First-principles data

formula; space group; case; functional; volume [A^3/atom]; expt.
CrSe; No. 131; -; r²SCAN; 23.9; CrSe (P63/mmc): volume = 17.69 Å³/atom (diffraction)
CuIN₂; No. 51; -; r²SCAN; 23.5; -
BrSY; No. 59; -; r2SCAN+D4; 29.7; -
GdH₂NO₅; No. 4; -; r2SCAN+rVV10; 9.8; volume = 10.11 Å³/atom (296 K, diffraction)
Cl₂Eu₉N₂O₆; No. 166; -; GGA-PBE; 18.6; -
KRu3O6; P-1; -; r²SCAN; 14.4; -
RbBaTaSe4; P21/m; -; GGA-PBE; 36.5; -
B₂CrW₃; No. 42; ISPIN = 1; r²SCAN; 11.6; -
V3O3F2; C2/c; -; r2SCAN+U; 11.1; -
K2NiF4-type F₄FeK₂; -; -; r2SCAN+U+rVV10; 15.7; -
FK₂MnP; No. 129; -; r²SCAN; 22.0; -
LiSeTeY; No. 12; -; HSE; 27.6; -
H₂Hf₃Ni₃Zn₃; No. 189; -; r²SCAN; 12.7; -
NaSnY; No. 194; -; optB86b-vdW; 26.4; -
wurtzite MnTe; -; -; r²SCAN; 31.5; MnTe (P63/mmc): volume = 25.70 Å³/atom (300 K, diffraction)
Cl₆HgNiRb₂; No. 12; -; r2SCAN+rVV10; 25.2; -
Sc5NiTl2Pb; Cmcm; -; r²SCAN; 22.1; -
AsCaTeY; No. 11; -; GGA-PBE; 28.6; -
AlLi₂Rh; No. 216; -; GGA-PBE; 13.5; volume = 13.57 Å³/atom (diffraction)
CaMn2N2; P-3m1; -; r2SCAN+rVV10; 12.5; -
LiB3O5; P1; -; r2SCAN0; 7.9; LiB3O5 (Pna21): volume = 9.06 Å³/atom (298 K, diffraction)
F₆HgV; No. 2; -; r2SCAN+rVV10; 13.3; -
TaSi2; Cmcm; -; r2SCAN+rVV10; 14.8; TaSi2 (P6422): volume = 14.47 Å³/atom (diffraction)
AgAuF₈; No. 12; -; GGA-PBE; 17.3; -
Sb₅ScTh₃; No. 193; -; r2SCAN+rVV10; 27.3; -
HfS₂Se₄Zr₂; No. 156; -; r2SCAN+rVV10; 24.5; -
CsF₃Ni; No. 221; -; r2SCAN+U; 14.7; CsF3Ni (P63/mmc): volume = 17.60 Å³/atom (diffraction)
Fe₄PtZr; No. 216; -; r²SCAN; 13.8; -
Ag₃KO₂; No. 67; -; r²SCAN; 21.8; -
As₃IS₆; No. 2; -; r2SCAN+rVV10; 28.5; -
Co₄Pt; No. 194; -; r²SCAN; 12.0; -
spinel Na₂O₄W; -; -; HSE; 13.7; volume = 13.59 Å³/atom (298 K, diffraction)